PdPt4Fe5 (Pmmm), at 4 GPa by r²SCAN → N(E) within ~0.2 eV of EF 0.565 states/eV per atom, spin polarization near the Fermi level -53.74 %, maximum local spin moment 3.327 μ_B
FeGaCu2O4 (P-6m2) by PBEsol+DMFT → theoretical VBM–CBM gap 1.67 eV [measured: CuGa0.5Fe0.5O2 (alloy, delafossite, R-3m): optical gap = 3.4 eV (film, direct)]
MgTlO6Br (P312) by r2SCAN-L → N(E) within ~0.4 eV of EF 0.494 states/eV per atom
InCr4BaO7 (F-43m) by r²SCAN → N(E) within ~0.4 eV of EF 0.477 states/eV per atom, spin polarization near the Fermi level 99.04 %, maximum local spin moment 3.013 μ_B
Mo5VTiTa (I4mm) by PET-OMat-S (machine-learned potential) → bulk elastic modulus 213 GPa
SnPb2S3 (Pmmn), under biaxial strain of -0.5% in the (001) plane by GGA-PBEsol → average volume per atom 24.8 Å³ per atom
Al2Pd5U (I4/mmm), biaxially strained by +2.25% in the (110) plane, cell otherwise fixed by GGA-PBEsol → mean NN distance 2.678 Å, shortest bond length from Pd to its first coordination sphere 2.598 Å, largest Pd–ligand distance in the first coordination shell 3.208 Å
AgGaS2 (P-4m2) by r2SCAN0 → theoretical minimum vertical band gap 2.863 eV [measured: AgGaS2 (I-42d): band gap = 2.7 eV (77 K, photoluminescence excitation)]
Zr3NiGe2Si2 (Pmm2), at 5 GPa by PET-OMat-S (machine-learned potential) → average volume per atom 16.7 Å³ per atom
Ni2PtIrW2 (P4mm), keeping the W2CoPtNi2 lattice by GGA-PBEsol → GH 143.8 GPa, Young's modulus (Voigt–Reuss–Hill average) 381.8 GPa, elastic stiffness c11 615.6 GPa, elastic stiffness c12 204.0 GPa, elastic stiffness c13 301.3 GPa, elastic stiffness c33 473.4 GPa
NaHCl2 (Pnnm), under uniaxial strain of +1.5% in the [010] direction by DD-PBE0 → theoretical minimum vertical band gap 8.796 eV
Al7Sb5As2 (R3m) by r2SCAN0 → theoretical minimum vertical band gap 2.041 eV
AlWTiHf2N5 (Imm2), +2% uniaxial strain along [010] by r²SCAN → lattice parameter a 3.024 Å, unit-cell parameter b 4.449 Å, unit cell dimension c 15.44 Å, crystallographic density Dx 10.96 g/cm³, mean NN distance 2.114 Å, shortest bond length from Hf to its first coordination sphere 2.141 Å
cubic ZrFeF6 by PBEsol+DMFT → theoretical VBM–CBM gap 2.91 eV
Ca2InBi5 (I4/mmm) by r²SCAN → bulk elastic modulus 46 GPa
Pt3ReS8 (C2/m) by r2SCAN+rVV10 → crystallographic density Dx 7.680 g/cm³, mean NN distance 2.385 Å, lattice parameter a 21.49 Å, unit-cell parameter b 3.457 Å, unit cell dimension c 6.212 Å, lattice angle β of the conventional cell 105.6 degrees
InScGe (Cmcm) by r²SCAN → theoretical VBM–CBM gap 0.00 eV
CuFe2Cr (I4/mmm) by r²SCAN (remark: doubtful) → average volume per atom 12.1 Å³ per atom
Ag2HgGeS2Se2 (Fmm2) by r²SCAN (remark: doubtful: the gap is so narrow that the bands may be inverted) → CBM effective mass 0.05 m0
Co2Fe2Ni3 (Imm2) by GGA-PBEsol → N(E) within ~0.2 eV of EF 0.918 states/eV per atom, spin polarization near the Fermi level -60.71 %, maximum local spin moment 2.600 μ_B
Ni4BSi (P4/mmm) by MACE-MPA-0 (machine-learned potential) → GH 51.71 GPa, Young's modulus (Voigt–Reuss–Hill average) 140.8 GPa, Hill-averaged Poisson ratio 0.361, vL (polycrystal) 5.892 km/s, polycrystalline shear wave velocity 2.748 km/s, θD from elastic constants 413.4 K
NbAlLu2O7 (Cm) by GGA-PBEsol → theoretical minimum vertical band gap 4.132 eV
PoSbBr (P3m1) by r2SCAN+rVV10 → average volume per atom 33.8 Å³ per atom
Sr4SSe3 (Cmmm) by r²SCAN → reciprocal of the direction-averaged inverse hole effective mass 0.489 m0, GH 31.12 GPa, Young's modulus (Voigt–Reuss–Hill average) 76.34 GPa, Hill-averaged Poisson ratio 0.227, vL (polycrystal) 4.540 km/s
HfZrTi2S4Se4 (C2/m), at 3 GPa by SCAN+rVV10 → average volume per atom 20.8 Å³ per atom
AlInS3 (R3c), under biaxial strain of +1% in the (0001) plane by MACE-MPA-0 (machine-learned potential) → average volume per atom 20.1 Å³ per atom
Cu8Ni2RuCo (I4/mmm) by r²SCAN → bulk elastic modulus 184 GPa
V2CrN (P63/mmc), on the lattice of Ti2CrN by r²SCAN (remark: doubtful) → magnetization M 0.44 μ_B/atom
Pt5GeP (P4/mmm) by HISS → N(E) within ~0.2 eV of EF 0.288 states/eV per atom
C14H16Ag2N6O8 (P-1), at 2 GPa by PET-OMAD-S+D3(BJ) (machine-learned potential) (remark: without LO-TO splitting) → top zone-centre optical mode 3134 cm⁻¹
Sn3Pb3S4Se2 (P3m1), under uniaxial strain of -2% in the [11-20] direction by r2SCAN+SOC (remark: doubtful: the cells may differ in a second way, such as a distortion that only some of them made, so their differences needn't come from the stated change) → average volume per atom 26.7 Å³ per atom
Cu2BeGeS4 (Ama2) by TM → CBM effective mass 0.41 m0